Task: estimate the HSE12 result for the (101) surface of KGaPo2 in I4/mcm (8.2 Å film).
Answer: calculated band gap 1.9 eV

Task: estimate the SCAN0 result for Rb2CuAuO4 in Amm2.
Answer: calculated band gap 3.4 eV

Task: estimate the BEEF-vdW result for TiPtO4(110) surface in I41md (slab thickness = 13.8 Å).
Answer: calculated band gap 0.4 eV

Q: What does WC give for Hf4TiN4(001) surface in I4/m (slab thickness = 6.8 Å)?
A: The calculated band gap is 0.0 eV.

Q: What does DFT-HSE06 give for iron carbodiimide(11-20) surface in P63/mmc (slab thickness = 7.6 Å) (remark: not the ground state; doubtful)?
A: The calculated band gap is 2.1 eV.

Task: estimate the DFT-HSE06 result for Sr2Ni2Sn2N in C2/m.
Answer: calculated band gap 0.0 eV

Task: estimate the DFT-r2SCAN result for ZrTi3Nb3(110) surface in P21/m (slab thickness = 7.7 Å).
Answer: calculated band gap 0.0 eV

Q: What does DFT-PBEsol give for MgCdS2 in Cm?
A: The calculated band gap is 2.0 eV.

Q: What does DFT-HSE06 give for Si4SeS in P-1?
A: The calculated band gap is 0.6 eV.

Task: estimate the B1WC result for Cd4AlGa3As4S4 in R3m.
Answer: calculated band gap 1.5 eV

Q: What does DFT-PBEsol give for a 2D form of HfZrS2Se2 in Pm (N = 2 layers)?
A: The calculated band gap is 0.6 eV.

In the lab, bulk Sb2SeTe2 (alloy, R-3m) shows a band gap of 0.38 eV (4.2 K, infrared transmission).
Task: estimate the HSE12 result for a sheet of Sb2SeTe2 in P2/m (2 layers).
Answer: calculated band gap 0.9 eV